Simulation summary

crystal & symmetry & case & theory & remark & result & experimental value \\
\hline
orthorhombic GaLuO$_3$ (1 0 0) & - & t$_{film}$ = 5.5 Å & SOGGA & - & electron affinity χ 3.25 eV & - \\
Ca2RhIn3 & P63/mmc & neutral In interstitial, 36-atom cell & GGA-PBEsol & - & D(E) averaged from about 0.4 eV below to about 0.4 eV above E$_F$ 0.441 states/eV per atom & - \\
YSi (yttrium monosilicide) & Cmcm & - & GGA-PBEsol & - & formation energy from the elements -0.90 eV per atom & - \\
RuCo2Cu & R3m & - & optB88-vdW & - & D(E) averaged from about 0.4 eV below to about 0.4 eV above E$_F$ 1.274 states/eV per atom; spin polarization ratio near the Fermi energy -27.77 %; max. atomic spin moment m$_s$ 1.610 μB & - \\
Ag$_2$CuTi$_3$S$_8$ & R-3m & - & r²SCAN & - & V/N 19.4 Å³/atom & - \\
AlInY$_2$N$_4$ & Pm & neutral In-site vacancy, calculated in a cell of 32 atoms & HSEsol & doubtful & theoretical largest gap near E$_F$ 0.931 eV & - \\
SnHf$_4$S$_7$Se$_3$ & P3m1 & Bi incorporated on the Hf sublattice (site 3 of 4), 1/12 substitution & r2SCAN+D3(BJ) & - & cell parameter a 3.694 Å; length of lattice vector c 29.99 Å; mean distance between the dopant and its 6 nearest neighbours 2.717 Å; per-atom volume change ΔV/V$_0$ 1.031 % & - \\
Bi$_2$NiAu (10-10) & P-3m1 & t$_{film}$ = 15.0 Å & r²SCAN & - & WF 4.19 eV & - \\
Hg$_3$CdSe$_4$ & P-43m & - & mBEEF & - & V/N 29.5 Å³/atom & - \\
inverse Heusler Mn2CoGa & F-43m & - & PBEsol+DMFT & - & theoretical band gap 0.00 eV & band gap 0 eV (metallic, no gap) \\
Al$_2$GaV$_5$ (1 0 0) & I4/mmm & t$_{film}$ = 9.1 Å & HISS & - & theoretical band gap 0.00 eV & - \\
CuCo$_2$Ti$_2$ & P4/mbm & - & LDA & - & formation energy from the elements -0.31 eV per atom & - \\
AgHf$_6$Sb$_2$ (10-10) & P-62m & t$_{film}$ = 6.7 Å & HSE12s & - & theoretical band gap 0.00 eV & - \\
Y2ZrZn3 & P-3m1 & (10-10) surface, 4.2 Å film & AM05 & - & D(E) averaged from about 0.2 eV below to about 0.2 eV above E$_F$ 1.200 states/eV per atom & - \\
TiZr$_6$C$_7$ & R-3m & - & HSE & - & D(E) averaged from about 0.4 eV below to about 0.4 eV above E$_F$ 0.113 states/eV per atom & - \\
NiSi (nickel monosilicide) & Pmmn & Sn incorporated on the Si sublattice, 1/16 substitution & SevenNet-0 (machine-learned potential) & doubtful & substitution energy E$_{sub}$ 1.59 eV & - \\
Mo$_2$WTa$_2$S$_{10}$ & Cm & 2D form, 1-layer-thick film & HSE06+D3(BJ) & - & WF 6.04 eV & - \\
RhTiP (10-10) & P-62m & t$_{film}$ = 10.8 Å & HSE & - & WF 3.65 eV & - \\
TeSe$_2$ & - & 2D form & r2SCAN+D3(BJ)-ATM & - & valence band maximum below the vacuum level 5.74 eV & - \\
ScGeTe$_4$ & Cmc2$_1$ & 2D form, 1-layer-thick film & SOGGA & - & WF 4.87 eV & - \\
MgGeP$_2$O$_8$ & C2/m & neutral interstitial H atom, calculated in a cell of 48 atoms & vdW-DF-cx & doubtful & total magnetic moment per cell 0.415 μB; max. atomic spin moment m$_s$ 0.078 μB & - \\
Sn$_2$Ag$_3$CuS$_4$Se$_2$ & P1 & - & PET-OMAD-S (machine-learned potential) & - & V/N 23.5 Å³/atom & - \\
ZnBe$_2$Se$_3$ (0 1 0) & Cc & t$_{film}$ = 11.3 Å & HSEsol & - & theoretical direct gap E$_g$,dir 3.717 eV & - \\
PdScMg$_2$ & F-43m & - & r²SCAN & - & D(E) averaged from about 0.2 eV below to about 0.2 eV above E$_F$ 0.764 states/eV per atom; mean Fermi velocity ⟨v$_F$⟩ 3.916 10⁵ m/s & - \\